Calculated properties

Formula; Space group; System; Functional; Remark; Result; observed
SnSO4; Pnma; sheet, 1 layer; r²SCAN+rVV10; -; EA 3.7 eV; -
alpha-Pt2Si(101); -; 9.9 Å film; optB86b-vdW; -; electron work function 5.2 eV; Pt2Si (I4/mmm): work function = 5.6 eV (approximate mid-value of reported values)
ordered Sc0.8In0.2N; I4/m; -; PET-OMat-S (machine-learned potential); -; average volume per atom 12 Å³/atom; -
MgBC; P-6m2; -; PBEsol+D3(BJ); -; "density of electronic states g(E) within roughly 0.2 eV on either side of the Fermi level 0.167 states/eV per atom; average Fermi velocity 11.38 10⁵ m/s"; -
Ni2CaSi2; I4/mmm; -; LDA; doubtful: it includes the strain energy of another functional's geometry; ΔH_f -0.6 eV/atom; -
Li2O; R-3m; Zn substituting for Li, under +1.6% of biaxial strain in the (111) plane, 1 in 16; PBEsol; -; ΔE_sub 4.0 eV; -
MoN(10-10); P6_3/mmc; 12.4 Å film; r2SCAN; -; electron work function 4.8 eV; MoN (phase not stated): work function = 5.33 eV (capacitor top electrode material)
wurtzite GaAs(10-10); -; 13.8 Å film; PBEsol; -; valence band maximum below the vacuum level 4.9 eV; GaAs (F-43m): ionisation energy = 5.47 eV (vacuum-cleaved surface)
Al5GaN6; P3m1; substitutional carbon impurity at the nitrogen site (C_N) (site 5 of 6), 5.56% C; B3LYP; -; "calculated largest energy gap near the Fermi level 3.751 eV; calculated occupied-unoccupied gap 0.000 eV; M_tot per cell 1 μ_B; largest atomic spin magnetic moment 0.328 μ_B"; -
monoclinic Nb6C5(110); -; 13.5 Å film; PBEsol; -; electron work function 3.4 eV; -
Ti4S4TeSe3; P3m1; sheet, 2 layers; PBE+D3(BJ); -; electron work function 5.4 eV; -
WNb(010); Cmmm; 6.8 Å film; PBE; -; specific surface energy 2.8 J/m²; -
PtTe2; P-3m1; -; PBE; -; ΔH_f -0.3 eV/atom; formation enthalpy = -81 kJ/mol (powder, 298.15 K, calorimetry)
ordered Hf0.5Ti0.5O2(001); P2_1; 5.0 Å film; LDA; -; EA 2.5 eV; -
AlB2P3(110); Cmc2_1; 15.5 Å film; LDA; doubtful: it includes the strain energy of another functional's geometry; specific surface energy 1.4 J/m²; -
Mg2HgS2Se; P3m1; Bi substituting for Se, 1 in 4; HSE06; doubtful; "calculated largest energy gap near the Fermi level 0.529 eV; M_tot per cell 0.000 μ_B; largest atomic spin magnetic moment 0.000 μ_B"; -